Computed values

Crystal & Symmetry & Case & Theory & Remark & Result & experiment \\
\hline
Cu$_{4}$Te$_{2}$S & No. 11 & neutral nitrogen interstitial, 28-atom cell, from the pure elements & vdW-DF-cx & doubtful: it includes the strain energy of another functional's geometry & defect formation enthalpy ΔH$_{f}$ 1.57 eV & - \\
YScSb$_{2}$ & No. 59 & (001)-oriented surface, 8.4 Å film & HSE & doubtful: it includes the strain energy of another functional's geometry & surface energy γ 1.07 J m-2 & - \\
ThNiAl & No. 157 & - & GGA-PBEsol & - & electronic density of states near the Fermi level (within about 0.4 eV) 0.618 states/eV per atom & - \\
ordered Ba$_{0.5}$Ca$_{0.5}$Mg$_{2}$Au$_{3}$ & No. 139 & - & mBEEF & - & electronic density of states near the Fermi level (within about 0.4 eV) 0.396 states/eV per atom; CaMg$_{2}$Au$_{3}$–BaMg$_{2}$Au$_{3}$ mixing energy (P4/mmm endmembers as reference) 29.31 meV/atom & - \\
Cu$_{2}$MoCl$_{6}$ & No. 146 & two-dimensional crystal, 1 layer & r²SCAN & - & net spin moment 0.22 μ_B/atom & - \\
ordered BaSe$_{0.5}$Te$_{0.5}$ & No. 123 & (110)-oriented surface, 10.1 Å film & HISS+SOC & - & theoretical minimum direct band gap 2.587 eV & - \\
Y$_{4}$ScSb$_{5}$ & - & slab model of the (100) surface, about 14 Å thick ({310} on the underlying cubic axes), with La for the outermost Y & r²SCAN & - & electronic density of states near the Fermi level (within about 0.2 eV) 0.119 states/eV per atom & - \\
IrRhAl$_{2}$ & No. 225 & (110)-oriented surface, 10.5 Å film & HSE & - & theoretical bandgap energy 0.00 eV & - \\
SrNiCu2 & R3m & neutral C interstitial, 32-atom cell & GGA-PBEsol & - & electronic density of states near the Fermi level (within about 0.4 eV) 0.525 states/eV per atom & - \\
ordered Ga$_{0.5}$Al$_{0.5}$N & No. 33 & (010)-oriented surface, 9.4 Å film & r²SCAN & - & CBM depth below vacuum 3.16 eV & - \\
HfMo$_{2}$Ga$_{2}$ & - & slab model of the (100) surface, about 10 Å thick (on the ordered crystal's own axes) & HSE & - & work function Φ 4.25 eV & - \\
HfIr$_{2}$In & No. 139 & neutral indium on the hafnium site, 32-atom cell & GGA-PBEsol & - & electronic density of states near the Fermi level (within about 0.4 eV) 0.257 states/eV per atom & - \\
Ba$_{4}$BiSe$_{2}$ & No. 141 & iodine substitutional on selenium, 1 in 8 & r²SCAN & - & electronic density of states near the Fermi level (within about 0.4 eV) 0.667 states/eV per atom & - \\
Zr$_{6}$N$_{5}$ & No. 12 & - & vdW-DF-C09 & doubtful: it includes the strain energy of another functional's geometry & heat of formation -2.09 eV per atom & - \\
CdNbVO6 & Amm2 & - & SG4 & doubtful: the cell and its end members may not have kept one structure & CdV$_{2}$O$_{6}$–CdNb$_{2}$O$_{6}$ mixing energy (Amm2 endmembers as reference) -1.802 meV/atom & - \\
Na$_{3}$CrO$_{4}$ & No. 121 & (100)-oriented surface, 12.5 Å film & HSE & - & maximum spin magnetic moment on a single atom 1.001 μB & - \\
NaAuGe & No. 44 & palladium substitutional on gold, 1 in 8 & r2SCAN+SOC & - & electronic density of states near the Fermi level (within about 0.4 eV) 0.305 states/eV per atom & - \\
Ti$_{3}$Fe$_{2}$Pd & No. 123 & - & MACE-MPA-0 (machine-learned potential) & - & stiffness matrix element C44 60.86 GPa; polycrystalline Poisson's ratio ν (Hill average) 0.352; longitudinal wave speed c$_{L}$ in a polycrystal 5.400 km s⁻¹; shear sound speed (polycrystalline) 2.582 km s⁻¹; Debye temperature from elastic constants 359.9 K & - \\
Li$_{2}$AgVS$_{3}$Se & No. 8 & - & SCAN & doubtful: it includes the strain energy of another functional's geometry & Ag$_{3}$VS$_{3}$Se–Li$_{3}$VS$_{3}$Se mixing energy (R3m endmembers as reference) -11.97 meV/atom & - \\
SrLa2Ag2Al7 & C2/m & neutral Ag vacancy, 36-atom cell, from the pure elements & OFR2 & doubtful: it includes the strain energy of another functional's geometry & defect formation enthalpy ΔH$_{f}$ 1.01 eV & - \\
LaNiRuGe$_{2}$ & No. 119 & (100)-oriented surface, 10.2 Å film & r2SCAN+rVV10 & - & electronic density of states near the Fermi level (within about 0.2 eV) 0.431 states/eV per atom & - \\
Ti$_{3}$TaW$_{4}$ & No. 35 & (100)-oriented surface, 4.7 Å film & r²SCAN & - & surface energy γ 2.89 J m-2 & - \\
BaCa$_{2}$MgSi$_{2}$O$_{8}$ & No. 147 & - & HSE & - & volume per atom 12.5 Å³/atom & volume 12.38 Å³/atom (diffraction) \\
WSi$_{2}$C$_{3}$ & No. 44 & (010)-oriented surface, 9.6 Å film & HSE & - & electronic density of states near the Fermi level (within about 0.2 eV) 0.173 states/eV per atom & - \\
TiNbAlC & No. 164 & tantalum substitutional on titanium, 1 in 8 & SevenNet-l3i5 (machine-learned potential) & - & energy of substitution 0.15 eV & - \\
ZrTaW$_{4}$ & No. 186 & - & GGA-PBEsol & - & heat of formation -0.01 eV per atom & - \\
Ti$_{3}$Ga & - & slab model of the (111) surface, about 9 Å thick, with Au for the outermost Ga & vdW-DF-cx & - & electronic density of states near the Fermi level (within about 0.2 eV) 1.234 states/eV per atom; spin polarisation near the Fermi level -0.35 %; maximum spin magnetic moment on a single atom 0.385 μB & - \\
Ca$_{2}$SnS$_{3}$O & No. 26 & - & r²SCAN & doubtful: the cell and its end members may not have kept one structure & Ca$_{2}$SnO$_{4}$–Ca$_{2}$SnS$_{4}$ mixing energy (Pbam endmembers as reference) 185.0 meV/atom & - \\
PbHg$_{3}$Se$_{4}$ & No. 31 & - & GGA-PBEsol & - & harmonic mean of the directional hole effective masses 0.918 m0 & - \\
ordered PbSnS$_{1.5}$Se$_{0.5}$ & No. 99 & (110)-oriented surface, 14.7 Å film & PET-OMat-S (machine-learned potential) & - & surface energy γ 0.15 J m-2 & - \\
SrTcO$_{3}$ & No. 12 & (110)-oriented surface, 10.4 Å film & r²SCAN & - & mean distance to the closest neighbouring atom 1.976 Å; film thickness measured between the outermost atomic centers 9.193 Å; shortest interatomic distance d$_{min}$ 1.776 Å & - \\
ordered IrSbSe$_{0.5}$S$_{0.5}$ & No. 4 & - & GGA-PBEsol & doubtful & harmonic mean of the directional hole effective masses 0.416 m0 & - \\